{"formula": "AgK2Sb3O9", "sg": "Pn-3, #201", "case": "holmium replacing silver, at the chemical potential limit most favorable to the defect", "xc": "r2SCAN with HSE06 band edges", "remark": "further charges may be stable", "formation energy (charge +1, Fermi level at VBM) [eV]": 1.23}
{"formula": "c-elemental silicon", "case": "In_Si-Sn_Si", "xc": "HSE06", "remark": "shallow levels aren't counted", "highest stable q [e]": 0, "lowest stable charge state [e]": -1}
{"formula": "CrMn2CoN", "sg": "P4/mmm", "xc": "r2SCAN", "principal EFG component Vzz at the N site [×10²¹ V/m²]": -1.84, "ηQ(N)": 0.00, "magnitude of CQ(N) [MHz]": 0.909, "highest N NQR frequency [MHz]": 0.681}
{"formula": "Ba2NiGa", "sg": "R3m, No. 160", "xc": "r2SCAN+rVV10", "magnitude of CQ(Ga) [MHz]": 26.0, "highest Ga NQR frequency [MHz]": 13.2}
{"formula": "MnCr2Se6", "sg": "C2/m, No. 12", "xc": "r2SCAN+SOC", "MCA constant [MJ/m³]": 0.076, "MCA energy [meV per magnetic atom]": 0.029}
{"formula": "Li2PdF5", "sg": "Cmcm, No. 63", "xc": "r2SCAN shifted to the HSE06 gap", "constringence": 4.9}
{"formula": "PdGaRhO6", "sg": "P42nm, No. 102", "xc": "r2SCAN+SOC", "MCA constant [MJ/m³]": 3.36, "MCA energy [meV per magnetic atom]": 1.9}
{"formula": "CuAuGa", "sg": "Ama2, No. 40", "case": "gold-197 Mössbauer spectra", "xc": "r2SCAN", "gold quadrupole splitting Δ [mm/s]": -1.37, "principal EFG component Vzz at the Au site [×10²¹ V/m²]": -12.9, "ηQ(Au)": 0.03}
{"formula": "Ag4CuF7", "sg": "P-1", "xc": "r2SCAN+U", "Ag 4d orbital occupancy per atom": 9.8, "Ag 4d-band center vs. VBM (occupied states) [eV]": -1.49, "Cu 3d orbital occupancy per atom": 9.1, "Cu 3d-band center vs. VBM (occupied states) [eV]": -3.54, "F 2p orbital occupancy per atom": 5.7, "F 2p-band center vs. VBM (occupied states) [eV]": -3.82}
{"formula": "FeMo2O8(O2)", "sg": "P-1, No. 2", "xc": "HSE06", "calculated Eg^dir [eV]": 2.62}
{"formula": "Y3Ru2Au", "sg": "P4/mmm, No. 123", "xc": "r2SCAN", "principal EFG component Vzz at the Au site [×10²¹ V/m²]": -15.2, "ηQ(Au)": 0.00}
{"formula": "Ni2AuAl", "sg": "P4/mmm, No. 123", "case": "gold-197 Mössbauer spectra", "xc": "r2SCAN", "gold quadrupole splitting Δ [mm/s]": -1.51, "principal EFG component Vzz at the Au site [×10²¹ V/m²]": -14.2, "ηQ(Au)": 0.00}
{"formula": "ordered Cd0.8Zn0.2Te", "sg": "R3m, No. 160", "case": "positive charge carriers (holes)", "xc": "r2SCAN+SOC", "remark": "The undoped crystal's own electrons and holes change the coefficient by 10 μV/K or more up to 10¹⁸ per cm³ at 900 K, and the second set's often at heavier doping and lower temperature too. Those values hang on the gap, and on giving electrons and holes the same relaxation time. r2SCAN usually makes a gap too narrow. HSE06 gives these bands a gap of 1.28 eV", "(S²σ/τ)_max at T = 300 K [×10¹⁰ W/(m K² s)]": 4.3, "(S²σ/τ)_max at T = 600 K [×10¹⁰ W/(m K² s)]": 13, "(S²σ/τ)_max at T = 900 K [×10¹⁰ W/(m K² s)]": 25}
{"formula": "NiAs-type baria", "case": "Na_Ba center, growth conditions giving the lowest defect formation energy", "xc": "r2SCAN with HSE06 band edges", "defect formation energy E^f for a mid-gap Fermi level [eV]": -0.17}
{"formula": "cubic NbN(100)/In2O3(100) junction", "xc": "r2SCAN+rVV10", "minimum atom–atom distance between film and substrate [angstrom]": 1.73, "interface dipole potential [eV]": -2.38}
{"formula": "Au(111) in contact with Sc-ended aluminium diboride-structured ScB2(0001)", "xc": "r2SCAN+rVV10", "work of adhesion Wad (at most 2γ_metal) [J/m2]": 1.95}
{"formula": "Fm-3m PbTe(100) on I4/mmm Ba2ZrO4(001)", "xc": "r2SCAN+rVV10 with HSE06 band edges", "remark": "this method missed its lab check", "electron barrier from the substrate into the film [eV]": -2.41}
{"formula": "Ir2PdAl8", "sg": "Immm", "case": "193Ir Mössbauer spectrum", "xc": "r2SCAN", "iridium quadrupole splitting Δ [mm/s]": 1.68, "principal EFG component Vzz at the Ir site [×10²¹ V/m²]": 10.9, "ηQ(Ir)": 0.04}
{"formula": "RbCuZrSe3", "sg": "Cmcm, No. 63", "case": "geometry optimized at the r²SCAN+rVV10 level", "xc": "G0W0 from r2SCAN", "calculated Eg^dir [eV]": 1.16, "experimental value": "band gap = 0.95 eV (diffuse reflectance)"}
{"formula": "TlIr(PO4)2", "sg": "C2/m, No. 12", "xc": "r2SCAN", "energy separation to the next valence band of the same spin [eV]": 0.17}
{"formula": "CrRuIr2", "sg": "Pmm2, No. 25", "xc": "r2SCAN", "TN [K]": 865, "mean-field critical temperature [K]": 1190, "ΘCW [K]": -625, "total magnon bandwidth W_mag [meV]": 592, "speed of the fastest magnons [km/s]": 190, "smallest spin wave velocity [km/s]": 140}
{"formula": "A15 Mo3Al", "case": "dilute solid solution of selenium", "xc": "r2SCAN", "remark": "it replaces Al", "vacancy–solute binding energy at the most strongly binding neighbor site [eV]": 0.94}
{"formula": "L11 CoPt", "sg": "R-3m", "xc": "r2SCAN", "principal EFG component Vzz at the Co site [×10²¹ V/m²]": 2.32, "magnitude of CQ(Co) [MHz]": 23.6, "highest Co NQR frequency [MHz]": 5.05, "principal EFG component Vzz at the Pt site [×10²¹ V/m²]": 1.53, "ηQ(Pt)": 0.00}
{"formula": "P21/c La2Si2O7(001) on R-3c PrAlO3(10-11)", "xc": "r2SCAN+rVV10", "work of separation per unit area [J/m2]": 2.06, "interface dipole potential [eV]": 1.78}